Computed values

NaScMo2O8 in P-3m1 by DFT (r2SCAN) → volume 15.5 Å³ per atom
PdRbH$_{3}$ in P6$_{3}$/mmc, No. 194 by DFT (r2SCAN) → interband ε2 (0.5 eV) 1.8, interband ε2 (0.75 eV) 0.26, interband ε2 (1 eV) 0.17, interband ε2 (1.25 eV) 0.15, interband ε2 (1.5 eV) 0.14, interband ε2 (2 eV) 0.15
TaVW4Mo2 in P-4m2 by DFT (r2SCAN) → volume 15.7 Å³ per atom
IrFeMg$_{2}$P$_{2}$ in Ibam, No. 72 by DFT (r2SCAN) → largest spin moment within a sphere 1.54 μB
Al$_{6}$PdZr$_{2}$ in P$\bar{3}$m1, No. 164 by DFT (r2SCAN) → permittivity at 633 nm (ε1) 0.89, permittivity at 633 nm (ε2) 24
Al$_{5}$CuSe$_{8}$ in P$\bar{4}$2m, No. 111 by DFT (r2SCAN) → electrons per atom (filled shells, Cu 3d) 9.8, band centre from the valence band top (filled shells, Cu 3d) -1.24 eV, electrons per atom (filled shells, Al 3p) 1.6, electrons per atom (filled shells, Se 4p) 4.6, band centre from the valence band top (filled shells, Se 4p) -3.53 eV
spinel Cr$_{2}$MnO$_{4}$ by r2SCAN+U → shear modulus 70.8 GPa, Young's modulus 189 GPa, Poisson ratio 0.33, density 4.91 g/cm³, hydrostatic bulk modulus 187 GPa, universal anisotropy index 0.48 [expt.: density 4.97 g/cm³ (cubic, 293 K), bulk modulus 212 GPa (powder, 300 K, synchrotron XRD in helium-loaded diamond-anvil cell)]
Sn2BiSb2 in R-3m, 121Sb Mössbauer spectrum by r2SCAN+rVV10 → isomer shift against InSb (Sb) -1.46 mm/s, quadrupole coupling (Sb) -1.67 mm/s, field gradient Vzz (Sb) 3.82 ×10²¹ V/m², field gradient's asymmetry (Sb) 0.00
Np$_{2}$CdRb$_{2}$Se$_{6}$ in C2/m, No. 12 by r2SCAN+rVV10 shifted to the HSE06 gap → refractive index at 589 nm (perpendicular to the ab plane) 2.27, refractive index at 589 nm (along a) 2.75, refractive index at 589 nm (along b) 2.76
Na$_{3}$YB$_{2}$O$_{6}$ in P2$_{1}$/c, No. 14 by DFT (r2SCAN) → field gradient Vzz (Y) 2.06 ×10²¹ V/m², field gradient's asymmetry (Y) 0.81
Ga$_{3}$Ni$_{4}$Sr$_{2}$Ge in P$\bar{4}$m2, No. 115 by DFT (r2SCAN) → electrons per atom (filled shells, Ge 4s) 1.5, band centre from the Fermi level (filled shells, Ge 4s) -8.61 eV, electrons per atom (filled shells, Ge 4p) 3.1, band centre from the Fermi level (filled shells, Ge 4p) -3.03 eV
Sc3AsN in Cmcm by DFT (r2SCAN) → reflectance (450 nm) 32 %, reflectance (550 nm) 29 %, reflectance (633 nm) 37 %, reflectance (650 nm) 38 %